r2SCAN+rVV10 gives SrSbO2Cl in Cmcm, no. 63 a mean atomic volume of 18.4 A^3/atom.
r2SCAN+rVV10 predicts that inverse perovskite lithium barium fluoride has a static dielectric constant ε_0 of 11.9. Experimentally, it has a static permittivity of 11.71 (cubic).
rev-vdW-DF2 predicts that GaSeCl in Pnnm, no. 58 has a mean atomic volume of 25.5 A^3/atom.
HSE06 gives CsLi2Sb in Fm-3m a formation energy per atom of -0.39 eV/atom.
r2SCAN predicts that CsPbHgF3 in P4mm, no. 99 has a magnetization M of 0.00 μB/atom.
r2SCAN, of the electrons alone, at long wavelengths predicts that Rb2Zn2TeS4 in C2/m, no. 12 has a linear birefringence of 0.685 and an index of refraction of 2.285.
r2SCAN with independent particles and r2SCAN's gap, where absorption reaches 1 per μm gives Ga6S7 in P-3m1, no. 164 (gap: own, wavelength: 1550, thickness: 500) (remark: 1.35 eV above the gap) an E(α = 1 μm⁻¹) of 2.43 eV.
the Bethe-Salpeter equation (on r2SCAN's bands) gives Na3TeF in Pm-3m, no. 221 a BSE-calculated electron–hole binding energy of the lowest-lying spin-singlet exciton of 0.307 eV, an energy of the first bright exciton relative to the lowest singlet exciton of 0.000 meV, a total oscillator strength f_tot of the first bright exciton of 5.46 per nm³ and a f_osc (first bright exciton, optimal polarization) of 5.5 per nm³.
r2SCAN gives NaNbMoO6 in P1, no. 1 a ρ of 4.40 g cm⁻³.
r2SCAN predicts that Ra2ZnTeO6 in Fm-3m, no. 225 has an electronic dielectric constant of 4.49, a minimum optical phonon frequency at q = 0 of 104 cm⁻¹, a maximum zone-center phonon frequency with LO-TO splitting of 657 cm⁻¹ and a mean polar phonon frequency of 149 cm⁻¹.
r2SCAN predicts that Tl2AgCuS2 in P21/c, no. 14 has an electronic dielectric constant of 9.26, a lowest optical phonon frequency of 21 cm⁻¹, a maximum zone-center phonon frequency with LO-TO splitting of 398 cm⁻¹ and a vibrational frequency of copper moving in phase with its own copies of 170 cm⁻¹.
r2SCAN predicts that CaCoN in P42/mmc, no. 131 has a ρ of 4.20 g cm⁻³ and a cohesive energy per atom of 4.58 eV/atom.
HSE06 predicts that Li5SbO5 in C2/m, no. 12 has a theoretical band gap E_g of 5.20 eV.
r2SCAN+rVV10 predicts that KBeB3C2 in P212121, no. 19 has a ρ of 2.44 g cm⁻³, an energy above the convex hull of competing phases of 231 meV/atom and a cohesive energy per atom of 5.56 eV/atom.
r2SCAN predicts that magnesium indium sulfide in Fd-3m, no. 227 has a hole effective mass in the heaviest direction of 1.95 mₑ, a vertical energy spacing from the valence band edge to the next band below of 0.00 eV, a smallest splitting between the lowest and next conduction bands near the conduction band minimum of 0.00 eV and a minimum splitting between the top two valence bands near the VBM of 0.00 eV.
isotropic Eliashberg theory in PBEsol predicts that HgSn7 in P6/mmm, no. 191 has an isotropic Eliashberg T_c of 3.5 K.
HSE06 predicts that SrSiN2 in P21/c, no. 14 has a theoretical smallest valence-to-conduction band separation at the same k-point of 4.22 eV. When SrSiN2 (P21/c) is measured, the band gap is 4.2 eV (powder, diffuse reflectance).
HSE06 predicts that Tl2HfAs2O6 in R-3m has a theoretical band gap E_g of 3.63 eV.
r2SCAN predicts that KCaBi in Pnma, no. 62 (temperature: 300) has a largest principal value of the r2SCAN BTE lattice thermal conductivity tensor at 300 K of 1.73 W/mK, a lattice thermal conductivity along the least conductive direction at 300 K (BTE, r2SCAN) of 1.03 W/mK, a ratio of maximum to minimum directional lattice thermal conductivity at 300 K from the Boltzmann transport equation with the r2SCAN functional of 1.69, a κ_L (avg., isotopically pure, 300 K, r2SCAN-BTE) of 1.39 W/mK, a mean phonon Γ/ω at 300 K (r2SCAN BTE) of 1.9 % and a phonon mean-free-path at a normalised accumulated thermal conductivity of 0.5 at 300 K (Peierls–Boltzmann equation, r²SCAN) of 38.1 nm.
r2SCAN gives K2PdBrF3 in Amm2, no. 38 a ρ of 3.79 g cm⁻³, an energy above the convex hull of competing phases of 4 meV/atom and a cohesive energy per atom of 3.52 eV/atom.
r2SCAN+rVV10 gives LiBi2Sb in P4/mmm a ρ of 8.24 g cm⁻³, an energy above the convex hull of competing phases of 120 meV/atom, a cohesive energy per atom of 2.51 eV/atom and a total DOS at the Fermi energy of 0.42 per eV per atom.
r2SCAN predicts that Lu2IrHg in Fm-3m, no. 225 has a mean atomic volume of 20.8 A^3/atom.
phonons alone in PBEsol, at 300 K predicts that Pt2TeSe in R3m, no. 160 has an electron mean free path λ (300 K) of 7.4 nm.
r2SCAN gives ThRu2Si2 in I4/mmm a ρ(300 K) for 8 nm × 8 nm wire from r2SCAN of 19.2 uOhm cm.
r2SCAN+D4 gives iodine chloride in P63/m, no. 176 a Cl EFG V_zz of 34.08 10²¹ V/m², an asymmetry parameter of the electric field gradient at the chlorine site of 0.09, a ³⁵Cl nuclear quadrupole resonance frequency of 33.70 MHz and a ³⁵Cl quadrupolar coupling constant C_Q of 67.32 MHz.
r2SCAN+rVV10 predicts that RhTeCl in C2/m, no. 12 has a hole effective mass in the heaviest direction of 2.93 mₑ, a vertical energy spacing from the valence band edge to the next band below of 0.83 eV, a smallest splitting between the lowest and next conduction bands near the conduction band minimum of 0.98 eV, a minimum splitting between the top two valence bands near the VBM of 0.59 eV, a hole effective mass along the lightest in-plane direction of 0.92 mₑ and an in-plane hole effective mass anisotropy (max/min) of 3.2.
r2SCAN+rVV10 gives Tl2PdI4 in P4/mmm a hole effective mass in the heaviest direction of 0.75 mₑ, a vertical energy spacing from the valence band edge to the next band below of 0.33 eV, a smallest splitting between the lowest and next conduction bands near the conduction band minimum of 2.80 eV, a minimum splitting between the top two valence bands near the VBM of 0.24 eV, a max(m_e*, m_h*) over all directions of 2.86 mₑ and a DOS effective mass (electron or hole, whichever is larger) of 0.70 mₑ.
r2SCAN+rVV10 predicts that PbNbTe2 in P-6m2, no. 187 has a theoretical band gap E_g of 0.00 eV.
PBE predicts that Pd5Ga3 in Cmmm, no. 65 has a mean atomic volume of 15.0 A^3/atom. When Pd5Ga3 (Pbam) is measured, the volume is 14.35 Å³/atom (diffraction).
r2SCAN+rVV10 gives MgTiCl6 in R3, no. 146 a formation energy per atom of -2.01 eV/atom.
PBEsol gives HfBH in R-3m a mean atomic volume of 9.1 A^3/atom.
r2SCAN+rVV10 predicts that KBiF4 in P4/mmm, no. 123 has a formation energy per atom of -2.81 eV/atom.